Calculations on stannite Cu2ZnSiTe4 (I-42m) with HSE06 hybrid DFT yield a calculated band gap of 1.04 eV. Measurements on Cu2ZnSiTe4 (I-42m) find a band gap of 1.47 eV (stannite, 300 K, direct).
With DFT (PBEsol), we obtain for cubic TlSb (Fm-3m) (wavelength: 633, thickness: 10) a minimum plasma energy over polarizations of 9.00 eV, a R at 633 nm of 90 %, a Q$_{LSP}$ (−ε′/ε″) at 633 nm of 2.91, a L* of 96, a colour coordinate a* of -1 and a b* value of 0.00.
With r²SCAN+rVV10, we obtain for rhombohedral HfCa$_{2}$P$_{2}$Br$_{2}$ (R-3m) a mean atomic volume of 24.8 Å³ per atom.
Calculations on tetragonal CuPt$_{2}$Si (P4/mmm) with r2SCAN meta-GGA yield a formation energy per atom of -0.35 eV per atom.
With r²SCAN with independent particles and HSE06's gap, where absorption reaches 1 per μm, we obtain for orthorhombic MoNbCsO$_{6}$ (Ima2) (remark: by direct transitions alone, 0.15 eV above the indirect gap) a photon energy at which the absorption coefficient reaches 1 μm⁻¹ of 4.17 eV.
With HSE06 hybrid DFT, we obtain for Tm(OH)2Cl (P21/m) (remark: 4f levels left out) a calculated lowest direct bandgap of 6.25 eV.
With r²SCAN+rVV10, we obtain for cubic AlZnLi$_{2}$ (F-43m) a formation energy per atom of -0.22 eV per atom.
With r²SCAN+rVV10, we obtain for PdHfSe2S2 (P-3m1) a formation energy per atom of -1.04 eV per atom.
Calculations on cubic NaSbSe$_{2}$ (Fd-3m) with r2SCAN meta-GGA yield a density of 4.89 g/cm³, a formation energy with respect to competing phases of 37 meV atom⁻¹ and an E$_{coh}$ per atom of 2.89 eV per atom. In experiments on NaSbSe2 (β, NaCl type, high-temperature modification, Fm-3m), the density is 4.68 g/cm³ (directly measured, not X-ray density).
With PBEsol, at 300 K with vibrations, we obtain for tetragonal Ta$_{4}$N$_{5}$ (I4/m) a V(300 K) from PBEsol including phonons of 11.10 Å³ per atom.
Calculations on Na3NbS4 (I-43m) with r²SCAN+D3 yield a formation energy per atom of -1.30 eV per atom.
With r²SCAN+rVV10, we obtain for rhombohedral ordered K$_{0.5}$Li$_{0.5}$Br (R-3m) a net magnetization of 0.00 μB/atom.
Calculations on perovskite MgKF$_{3}$ (Pm-3m) with HSE06 hybrid DFT yield a calculated lowest direct bandgap of 9.91 eV.
With r²SCAN, for the best-conducting or the mean polarisation, we obtain for tetragonal In$_{3}$Li (I4/mmm) a lowest plasmon excitation energy (polarization-averaged or polarized along the best-conducting direction) of 11.38 eV.
With AMSET (r²SCAN's bands fitted to HSE06's, with spin-orbit coupling), we obtain for wurtzite ZnS (P63mc) (temperature: 300, bands: hse06, carriers: holes, doping: 19) a p-type Seebeck coefficient S (10¹⁹ cm⁻³, 300 K, AMSET) of 339 μV K⁻¹.
With r2SCAN meta-GGA, we obtain for trigonal InLaO$_{2}$ (P-3m1) a net magnetization of 0.00 μB/atom.
With DFT (PBEsol), we obtain for tetragonal Bi$_{2}$CuRh$_{2}$Dy$_{2}$ (P-4m2) a mean atomic volume of 20.7 Å³ per atom.
With HSE06, on the structure from r²SCAN, of the electrons alone, at long wavelengths, we obtain for monoclinic AuLiF$_{4}$ (C2/m) a Δn (HSE06) of 0.201 and a HSE06 refractive index of 1.564.
With r2SCAN meta-GGA, we obtain for tetragonal Ru$_{2}$CeP$_{2}$ (I4/mmm) a density of 8.31 g/cm³, a formation energy with respect to competing phases of -22 meV atom⁻¹, an E$_{coh}$ per atom of 5.78 eV per atom and a density of states at the Fermi level of 0.61 per eV per atom.
With rev-vdW-DF2, we obtain for orthorhombic MoTaS$_{4}$ (Pmma) a density of 6.01 g/cm³, a formation energy with respect to competing phases of 11 meV atom⁻¹ and a density of states at the Fermi level of 0.46 per eV per atom.
Calculations on hexagonal PbClF (P-62m) with HSE06 hybrid DFT yield a calculated lowest direct bandgap of 4.39 eV, a density of 7.16 g/cm³ and a formation energy with respect to competing phases of 94 meV atom⁻¹. Measurements on PbClF (P4/nmm) find a band gap of 5.2 eV (single crystal, reflection spectroscopy). Measurements on PbClF (matlockite, P4/nmm) find a density of 7.12 g/cm³ (measured specific gravity).
Calculations on monoclinic Zr$_{2}$PdS$_{4}$ (Cm) with r2SCAN meta-GGA yield an effective hole mass m$_{h}$* along the direction of largest mass of 1.25 m_0, an energy separation to the next band at the valence band maximum of 0.30 eV, a minimum interband spacing to the next-higher band over near-edge electron states of 0.32 eV, a closest approach in energy of the top valence band to the next lower band around the VBM of 0.05 eV, a r2SCAN mean effective mass m* of the heavier carrier type of 0.84 m_0 and a contrast between the preferred directions of electrons and holes with the r2SCAN functional of 2.4.
Calculations on tetragonal Al$_{4}$Ga$_{5}$Rb$_{3}$ (I-4m2) with r²SCAN with independent particles and r²SCAN's gap, where absorption reaches 1 per μm (remark: by direct transitions alone, 0.18 eV above the indirect gap) yield a photon energy at which the absorption coefficient reaches 1 μm⁻¹ of 0.40 eV.
With r2SCAN meta-GGA, we obtain for trigonal Ni$_{2}$PaBaP$_{2}$ (P-3m1) a root mean square Fermi velocity of 2.00 10⁵ m/s.